Calculated properties

Within GGA-PBE, NaCl-type YBi is found to have a mean atomic volume of 31.7 Å^3/atom.

Within r²SCAN, CsCl-type CsAu (at 4 GPa) is found to have a lattice constant a of 4.032 Å, a ρ of 8.359 g/cm3, a mean distance to the closest neighbouring atom of 3.492 Å, a shortest bond length from Au to its first coordination sphere of 3.492 Å, a maximum distance from Au to its first-shell neighbors of 3.492 Å and a (V − V$_0$)/V$_0$ of -16.47 %. Measurements on CsAu (CsCl type, Pm-3m) at ambient pressure find a density of 7.065 g/cm³. Measurements on CsAu (Pm-3m) at ambient pressure find a = 4.258 Å (single crystal, single-crystal structure refinement).

Within PET-OMat-S (machine-learned potential), B2 CoAl (Pm-3m) (on the lattice of CoFe) is found to have a polycrystalline longitudinal elastic wave velocity v$_l$ of 7.226 km s⁻¹, a shear sound speed (polycrystalline) of 4.117 km s⁻¹ and a θ$_D$ from elastic constants of 604.0 K. Experimentally, unstrained CoAl (Pm-3m) has a Debye temperature of 630 K (calorimetric, adiabatic low-temperature calorimetry).

ordered Mg$_{0.5}$Zn$_{0.5}$Ni (Fm$\bar{3}$m, cubic) (lattice fixed to that of MgNi$_2$Sn) was studied in WC, where its electronic density of states near the Fermi level (within about 0.2 eV) equals 0.652 states/eV per atom, its average electron speed at the Fermi level equals 4.374 10⁵ m/s and its largest local magnetic moment (spin contribution) equals 0.000 μ_B.

GeO$_2$ (P4$_1$2$_1$2, tetragonal) was studied in PW91 (remark: doubtful: it includes the strain energy of another functional's geometry), where its formation energy equals -1.56 eV/atom. When GeO2 (phase not stated) is measured, the formation enthalpy is -551 kJ/mol (298 K).

ordered AlAs$_{0.75}$Sb$_{0.25}$ (R3m, rhombohedral) (at 2 GPa) was studied in r²SCAN, where its electron effective mass m* equals 0.32 mₑ.

Within r²SCAN, Pb$_3$SnO$_4$ (Imma, orthorhombic) (remark: doubtful: it includes the strain energy of another functional's geometry) is found to have a formation energy of -1.36 eV/atom.

Within DFT-LDA, LuOCl (P4/nmm, tetragonal) is found to have a ρ of 8.301 g/cm3, a mean distance to the closest neighbouring atom of 2.419 Å, a lattice constant a of 3.764 Å, a cell parameter along the c axis of 6.394 Å and a mean distance d$_{avg}$ of the 4 nearest atoms from the Lu site of 2.176 Å.

Within PBE+D3(BJ), TiMo$_2$PtS$_8$ (P3m1, trigonal) is found to have a mean atomic volume of 17.7 Å^3/atom.

Within GGA-PBEsol, CoNiCu (C2, monoclinic) ((010) biaxial strain, ε = -3%) is found to have a magnetic moment per atom of 0.71 μ_B/atom.

SbTaP2Cl2 (P-6m2) was studied in PBE+D3(BJ), where its formation energy equals -0.31 eV/atom.

Within GGA-PBE, Tm$_3$Ni$_6$Si$_2$ (Im$\bar{3}$m, cubic) is found to have a lattice constant a of 8.690 Å.

ordered LiIn$_{0.5}$Ga$_{0.5}$O$_2$ (C2/m, monoclinic) was studied in HSEsol, where its computed band-gap energy equals 4.45 eV.

Within DFT-LDA, TiWZn$_6$ (P4/mmm, tetragonal) ((001) biaxial strain, ε = +3%) is found to have a mean atomic volume of 14.0 Å^3/atom.

zinc-blende SiGe (F-43m) was studied in r2SCAN+rVV10, where its computed band-gap energy equals 0.73 eV. In the lab, Si0.5Ge0.5 (alloy, amorphous) shows an optical gap of 1.45 eV (film, hydrogenated a-Si,Ge:H, about 50 at.% Ge, glow discharge, Tauc plot).

SnSiO4 (Cmmm) was studied in r²SCAN, where its hole effective mass (harmonic mean over directions) equals 1.370 mₑ.

Within PET-OMat-S (machine-learned potential), Zr$_2$PtNiSi$_4$ (Pm, monoclinic) ((001) biaxial strain, ε = +1%) is found to have an E(ε) − E(0) of 2.087 meV atom⁻¹ and a mean biaxial stress (tension positive) of 2.113 GPa.

Bi$_2$FeAlO$_6$ (Pmm2, orthorhombic) was studied in rev-vdW-DF2 (remark: not the ground state), where its largest local magnetic moment (spin contribution) equals 3.898 μ_B.

wurtzite GaP (P6$_3$mc, hexagonal) was studied in HSE06+D3(BJ), where its computed minimum direct band gap equals 2.105 eV. Measurements on GaP (P63mc) find a band gap of 2.19 eV (nanostructure, film, 10 K, photoluminescence excitation).

Within DFT-LDA, ScCu (Pm$\bar{3}$m, cubic) (lattice fixed to that of ScAg) is found to have an electronic density of states near the Fermi level (within about 0.2 eV) of 0.759 states/eV per atom, an average electron speed at the Fermi level of 4.491 10⁵ m/s, a G$_{VRH}$ of 30.13 GPa, an isotropic Young's modulus in the Voigt–Reuss–Hill (VRH) scheme of 75.74 GPa, a C$_{11}$ of 88.93 GPa and a C$_{12}$ of 33.51 GPa.

Within GGA-PBEsol, a nanosheet of SnIn$_2$Te$_4$ is found to have a mean distance to the closest neighbouring atom of 2.954 Å, a thickness excluding van der Waals radii of 10.56 Å, a lattice constant a of 4.267 Å and a mean distance d$_{avg}$ of the 6 nearest atoms from the In site of 3.011 Å.

Within GGA-PBEsol, WIrCoAl (P4mm, tetragonal) is found to have an electronic density of states near the Fermi level (within about 0.2 eV) of 0.418 states/eV per atom, an average electron speed at the Fermi level of 4.486 10⁵ m/s, an isotropically averaged Drude plasma energy of 4.531 eV, an intraband plasma energy for polarisation parallel to the basal plane of 4.591 eV, a free-carrier plasma energy in the c direction of 4.409 eV and a directionally averaged resistivity–mean free path product of 14.57 10⁻¹⁶ Ω m².

PbSnP$_2$ (R3m, rhombohedral) was studied in PET-OMAD-S+D3(BJ) (machine-learned potential) (remark: without LO-TO splitting), where its ω$_{max}$(Γ) equals 375 cm^-1.

Within GGA-PBE, BaIn$_2$ (P4/nmm, tetragonal) is found to have a mean atomic volume of 36.1 Å^3/atom.